First-principles data

HSE06 hybrid DFT predicts that tetragonal perovskite SnTiO₃ has a computed largest spacing between adjacent energy levels near the Fermi level of 2.136 eV and a computed ε(lowest unoccupied) − ε(highest occupied) of 2.136 eV. Experimentally, SnTiO3 (R-3) has a band gap of 1.82 eV (powder, diffuse reflectance).

r2SCAN meta-GGA predicts that Pb5Sn2Se2Te5 in Cm has an a-axis lattice constant of 7.816 Å and a b of 4.518 Å.

r2SCAN meta-GGA predicts that Zr₂InN in R3̄m has an a-axis lattice constant of 3.282 Å, a c lattice constant of 22.48 Å, a volumetric mass density of 7.394 g/cm³, an average nearest-neighbor distance of 2.488 Å and a minimum nearest-neighbour distance of 2.274 Å. Experiment gives Zr2InN (P63/mmc) a density of 7.53 g/cm³ (theoretical density from lattice parameters).

HISS gives HgZn4SeTe4 in R3m a computed direct gap Eg,dir of 1.113 eV.

r2SCAN meta-GGA predicts that the (100) NaAcPb₂S₄ surface in I4/mmm (8.9 Å thin film) has an ionization energy of 4.50 eV.

GGA-PBEsol predicts that B substituting for C in AlNbCN in P3m1 (1 in 9) has a substitution energy E_sub of 0.91 eV.

GGA-PBEsol predicts that ZrPd2Au in I4/mmm has a ΘD (elastic) of 322.4 K.

HISS predicts that CaV₂O₆ in C2/c has a computed direct gap Eg,dir of 5.615 eV.

rMS-RPBEl gives HfTi₃Mn₂ in P4/mmm a computed energy gap of 0.00 eV.

GGA-PBEsol gives TiVFeCo in F-43m a ΔEf of -0.27 eV per atom.

vdW-DF2 gives Cl substituting for Te (6-fold site) in GeAs2Te4 in R-3m (1 in 16) (remark: doubtful: it includes the strain energy of another functional's geometry) a substitution energy E_sub of -1.41 eV.

LAK gives CsYLuBr7 in Amm2 (remark: doubtful: it includes the strain energy of another functional's geometry) an excess enthalpy over a mechanical mixture of Cmmm CsY₂Br₇ and Cmmm CsLu₂Br₇ of 1.242 meV per atom.

GGA-PBEsol predicts that alpha′-Ag₃In in Pm3̄m has an a-axis lattice constant of 4.138 Å. When Ag3In (Pm-3m) is measured, a = 4.144 Å (diffraction).

HSE06 hybrid DFT predicts that Pt incorporated on the Au sublattice in ZrAu in P4/mmm (1 in every 16 substituted) has a density of states N(E) averaged over approximately EF ± 0.4 eV of 0.854 states/eV per atom.

r2SCAN meta-GGA gives an isolated sheet of 1T-PtSe₂ (4-layer) (remark: doubtful) an E_vac − EF of 4.89 eV.

r2SCAN meta-GGA gives the (100) K₂CdSbH surface in P2₁/m (21.2 Å thin film) an electron affinity of 0.89 eV.

HISS predicts that Nb incorporated on the Ta sublattice (next to 6 S) in TaWS₃Se in P1 (1 in every 4 substituted) has a density of states N(E) averaged over approximately EF ± 0.4 eV of 0.279 states/eV per atom.

HSE06 hybrid DFT predicts that a (110) surface slab of Nb₂WMo (slab thickness of about 9 Å) has a density of states N(E) averaged over approximately EF ± 0.2 eV of 0.581 states/eV per atom.

HSE06 hybrid DFT predicts that La₃AuZn₂ in P4/mmm has a density of states N(E) averaged over approximately EF ± 0.2 eV of 0.677 states/eV per atom.

MACE-MPA-0 (machine-learned potential) gives Mo₂Sn₃Te₁₀ in C2/m (remark: doubtful: it relaxed to a cell whose proportions differ from the given one's by over 8%) an isotropic shear modulus μ (Hill approximation) of 11.23 GPa, an E_VRH of 29.77 GPa, a highest Γ-point phonon frequency of the simulation cell of 154.4 cm^-1, a ν_VRH of 0.325, a polycrystalline P-wave velocity of 2.552 km/s and a transverse acoustic velocity vT in polycrystalline form of 1.299 km/s.

HSE06 hybrid DFT gives the (100) FrLiMgTe₂ surface in I4̄m2 (6.9 Å thin film) (remark: doubtful: the cells may differ in a second way, such as a distortion that only some of them made, so their differences needn't come from the stated change) an ionization energy of 4.74 eV.

r2SCAN+D3(BJ)-ATM predicts that the (101) Sr₂PdIn₂Sn₄ surface in I4/mmm (22.7 Å thin film) has a specific surface energy of 0.61 J m⁻².

DFT-LDA gives the (110) VMo₂ surface in Cmcm (12.0 Å thin film) an E_vac − EF of 4.03 eV.

GGA-PBEsol gives SrWGaO₅ in C2/c a density of states N(E) averaged over approximately EF ± 0.4 eV of 0.355 states/eV per atom.

r2SCAN0 predicts that Cr incorporated on the Mn sublattice in orthorhombic Ca₃Mn₂O₇ in Cmc2₁ (1 in every 8 substituted) (remark: not the ground state; doubtful: the cell isn't fully relaxed) has a computed largest spacing between adjacent energy levels near the Fermi level of 2.794 eV, a computed ε(lowest unoccupied) − ε(highest occupied) of 2.794 eV, a total spin moment ms of the cell of 23 μ_B and a largest on-site spin moment of 2.713 μ_B. In the lab, undoped Ca3Mn2O7 (Cmc21) shows a band gap of 1.29 eV (polycrystal, 295 K, diffuse reflectance).

r2SCAN meta-GGA gives Pt₁₀CuAg in Cm a density of states N(E) averaged over approximately EF ± 0.4 eV of 1.315 states/eV per atom and an excess enthalpy over a mechanical mixture of Amm2 Pt₅Cu and Amm2 Pt₅Ag of 5.137 meV per atom.

WC predicts that Mg₅Sc₄ in I4/mmm has a density of states N(E) averaged over approximately EF ± 0.4 eV of 1.014 states/eV per atom.

GGA-PBEsol predicts that Mg₃Cd₃SSe₅ in Cm has a directionally averaged hole effective mass (harmonic mean) of 0.397 m₀, an isotropic shear modulus μ (Hill approximation) of 15.00 GPa, an E_VRH of 41.01 GPa, a highest Γ-point phonon frequency of the simulation cell of 328.5 cm^-1, an excess enthalpy over a mechanical mixture of P31m Cd₆SSe₅ and P31m Mg₆SSe₅ of 6.979 meV per atom and a ν_VRH of 0.367.

r2SCAN meta-GGA predicts that Mn substituting for Ag in Ag2HgSnSe2Te2 in C2 (1 in 8) has a substitution energy E_sub of -0.71 eV.

evGW@r2SCAN gives Pb₃SnTeSSe₂ in C2/m a computed energy gap of 0.33 eV.

vdW-DF-cx gives the (010) CaMg₃Zn surface in P2₁/m (8.5 Å thin film) (remark: doubtful) a density of states N(E) averaged over approximately EF ± 0.2 eV of 0.547 states/eV per atom.

GGA-PBEsol gives a neutral Ir vacancy (next to 10 Ir and 2 Ta) in TaIr₇ in Fm3̄m (32-atom supercell) a density of states N(E) averaged over approximately EF ± 0.4 eV of 0.788 states/eV per atom.